DFT results

magnesium oxide (MgO) by PBE0@PBE => theoretical lowest direct band-gap energy E_dir 7.195 eV [lab value: band gap 7.8 eV]